## TiSi₂C₃ (space group P3m1, no. 156)
r²SCAN0 results
calculated Eg: 2.78 eV

## KTaF₆ (potassium hexafluorotantalate) (space group R-3m, no. 166)
r2SCAN results
calculated Eg: 6.82 eV

## CaAuSb (space group P6₃mc, no. 186), +2.4% strain along [1-100], no Poisson relaxation
HSE06 results
calculated Eg: 0.00 eV

## alpha-zinc diphosphide, ε_biax = +1% in the (001) plane
r²SCAN+D3(BJ) results
calculated Eg: 1.61 eV
expt.: unstrained ZnP2 (P41212): band gap 2.18 eV (single crystal, 293 K)

## AgCuMgSnTe₄ (space group I-4, no. 82), uniaxial strain ∥ [001]: +2%
r²SCAN+D3(BJ)-ATM results
calculated Eg: 0.34 eV

## ZrAuGa₂ (space group P4/mmm, no. 123), under an applied pressure of 1.5 GPa
HISS results
calculated Eg: 0.00 eV

## Hf₄Ge₄SeS₃ (space group I4mm, no. 107)
r2SCAN results
calculated Eg: 0.00 eV

## Sc₃N₂ (space group R-3m, no. 166)
HSE06 results
calculated Eg: 0.00 eV

## Sc2C (space group P-3m1), -1% biaxial strain in the (0001) plane
PBEsol results
calculated Eg: 0.00 eV

## rock-salt barium telluride
LMBJ results
calculated Eg: 2.32 eV

## Ba₃Ag₂Cd₂As₄ (space group P-3m1, no. 164)
B1WC results
calculated Eg: 0.59 eV

## MgCd₂Zn₂Te₅ (space group R3m, no. 160)
DD-PBE0 results
calculated Eg: 1.62 eV

## AlTaO₄ (aluminum tantalate) (space group F-43m, no. 216)
DSH results
calculated Eg: 9.53 eV

## α-silicon nitride (space group P31c, no. 159)
HSE06 results
calculated Eg: 6.14 eV
expt.: optical gap 5.6 eV (powder, diffuse reflectance edge)

## Mg₂CdHgSe₄ (space group Pm, no. 6), (100) biaxial strain, ε∥ = +1.5%, ε⊥ = 0
SCAN+rVV10 results
calculated Eg: 1.06 eV

## SiPtO₄ (space group I4₁md, no. 109)
DSH results
calculated Eg: 4.06 eV

## NiAs-type MgTe (space group P63/mmc), +1% biaxial strain in the (0001) plane
LDA (VWN) results
calculated Eg: 0.70 eV
expt.: unstrained MgTe (phase not stated): band gap 3.49 eV

## Pb4SSeTe2 (space group R-3m)
B3LYP+SOC results
calculated Eg: 0.74 eV

## FeMn3Al2 (space group P4/mmm)
HSE06 results
calculated Eg: 0.00 eV

## Ga₇P₂Sb₅ (space group R3m, no. 160)
HSE06 results
calculated Eg: 0.00 eV

## orthorhombic yttrium indium oxide
HSE06 results
calculated Eg: 4.28 eV
expt.: YInO3 (P63cm): band gap 3.8 eV (powder, diffuse reflectance edge)

## Ca₂AsCl (space group P4/mmm, no. 123)
r²SCAN0 results
calculated Eg: 1.68 eV

## Li₅PS (space group P4/mmm, no. 123)
HSE06 results
calculated Eg: 2.13 eV

## Ta4Mo3 (space group P6/mmm)
HSE06 results
calculated Eg: 0.00 eV